Simulation summary

- orthorhombic CoB (Cmcm, #63): the learned potential PET-OMATPES, at its own relaxed structure and not DFT's volume after relaxation with a machine learning potential 7.64 Å3/atom, formation energy from a machine learning potential at its own optimized geometries -0.290 eV per atom, ΔE_MLIP vs. competing phases (all phases MLIP-relaxed) 18 meV per atom; vs experiment: CoB (Pnma): volume = 7.86 Å³/atom (diffraction)
- La6Co5GeC5 (P-1): r²SCAN enthalpy of formation -0.2 eV per atom
- tetragonal Co2YLuC2 (1 1 1) (P4_2/mcm, #132): r²SCAN surface formation energy 1.9 J/m²
- tetragonal AlCo6Ge (1 1 3) (P4/mmm, #123): r²SCAN surface formation energy 2.2 J/m²
- monoclinic ordered Ta0.5Nb0.5Sb (C2/m, #12): r²SCAN+rVV10 density 10.02 g/cm³, formation energy with respect to competing phases 20 meV per atom
- tetragonal InCoPd2 (1 1 2) (I4/mmm, #139): GGA-PBEsol work function φ 4.6 eV
- La2Pt5Bi (P-3m1): r²SCAN density 13.34 g/cm³, formation energy with respect to competing phases 145 meV per atom, E_coh per atom 5.68 eV per atom, total density of states (TDOS) at EF 0.49 per eV per atom
- tetragonal Ni5LaSr9O20 (I4, #79): r²SCAN+U density 5.69 g/cm³, formation energy with respect to competing phases 17 meV per atom, total density of states (TDOS) at EF 0.39 per eV per atom
- monoclinic Ta3InN6 (C2/m, #12): r²SCAN atomic volume 13 Å3/atom
- triclinic Ag2CuO4Se (P-1, #2): r²SCAN+rVV10 calculated bandgap energy 0.7 eV
- tetragonal TcPb2O4 (P4_2/mbc, #135): r²SCAN bulk modulus B 59 GPa
- monoclinic V2GaO4 (P2/c, #13): r²SCAN+U+rVV10 density 5.26 g/cm³
- SrInRuO5 (P-1): r²SCAN largest atomic magnetic moment 1.49 Bohr magnetons, spontaneous magnetization 0.00 T, energy of the lowest non-ferromagnetic order relative to the ferromagnetic state -43 meV per magnetic atom
- tetragonal ZnCdGe2As4 (1 0 3) (I-4, #82): r²SCAN surface formation energy 0.7 J/m²
- tetragonal InCuSiSe4 (I-4, #82), light: 638, lifetime: 1, gap: HSE06, bands: semilocal, shift: -0.3: AMSET (on r²SCAN's bands) (remark: with an input set by hand) electron mobility (μe) of the cell's absorber 234.8 cm2/V·s, μp in the cell 17.9 cm2/V·s
- MnF3 (I41/a), start: HSE06: spin-polarised G0W0@HSE06 (with PBEsol+U's spin-orbit coupling added) HSE06+G0W0 band gap with spin-orbit coupling 4.53 eV, energy separation between spin-up and spin-down conduction band minima from one-shot GW on HSE06 with spin-orbit interaction 2.56 eV, E(lowest empty d) − E_CBM (G₀W₀/HSE06 + SOC) 0.00 eV
- tetragonal AlF3 (P4_12_12, #92): HSE calculated minimum vertical gap between the valence and conduction bands 8.66 eV; vs experiment: AlF3 (R-3c): band gap = 11.0 eV (approximate value)
- orthorhombic SrGeO2 (Pbcm, #57): r²SCAN net spin moment 0.0 μB per atom
- triclinic Al6Fe16GeO32 (P1, #1): r²SCAN largest atomic magnetic moment 3.81 Bohr magnetons, spontaneous magnetization 1.32 T, energy of the lowest non-ferromagnetic order relative to the ferromagnetic state -60 meV per magnetic atom
- tetragonal MnCrTiC (P4/nmm, #129): r²SCAN largest atomic magnetic moment 3.31 Bohr magnetons, spontaneous magnetization 0.00 T, magnitude of the spin polarization at the Fermi level 0.00 %
- rhombohedral MoAlFe2O6 (R3, #146): r²SCAN+U largest atomic magnetic moment 3.89 Bohr magnetons, spontaneous magnetization 0.00 T, energy of the lowest non-ferromagnetic order relative to the ferromagnetic state -200 meV per magnetic atom
- triclinic Pt2TiSc (P-1, #2): r²SCAN density 11.70 g/cm³, formation energy with respect to competing phases 4 meV per atom, E_coh per atom 6.18 eV per atom, total density of states (TDOS) at EF 0.56 per eV per atom
- orthorhombic NiF2 (Pbcn, #60): r²SCAN+rVV10 largest atomic magnetic moment 1.70 Bohr magnetons, spontaneous magnetization 0.00 T, energy of the lowest non-ferromagnetic order relative to the ferromagnetic state -28 meV per magnetic atom; vs experiment: NiF2 (tetragonal, P42/mnm): ordered moment = 2 μB (for Ni, 23 K)
- tetragonal TaTi3Ba4O12 (P4/mmm, #123): r²SCAN net spin moment 0.0 μB per atom
- orthorhombic Co2Bi2O5 (Iba2, #45): r²SCAN+U+rVV10 calculated bandgap energy 1.8 eV
- orthorhombic WTa3TiB5O20 (Imm2, #44): HSE enthalpy of formation -2.7 eV per atom
- hexagonal Ti8Si (P6/mmm, #191): r²SCAN calculated bandgap energy 0.0 eV
- trigonal CoSb2Te5 (P3, #143): r²SCAN+rVV10 atomic volume 30 Å3/atom
- monoclinic Mo2WO7 (Pc, #7): r²SCAN+rVV10 (remark: the magnetic order is undecided) largest atomic magnetic moment 0.28 Bohr magnetons, spontaneous magnetization 0.01 T, magnitude of the spin polarization at the Fermi level 15 %, energy of the lowest non-ferromagnetic order relative to the ferromagnetic state 1 meV per magnetic atom
- orthorhombic CoFeP (Pnma, #62): r²SCAN bulk modulus B 192 GPa
- hexagonal Co4Fe3B3 (11-20) (P6_3mc, #186): r²SCAN surface formation energy 2.7 J/m²
- BiCd2AuS4 (Cmmm): r²SCAN bulk modulus B 72 GPa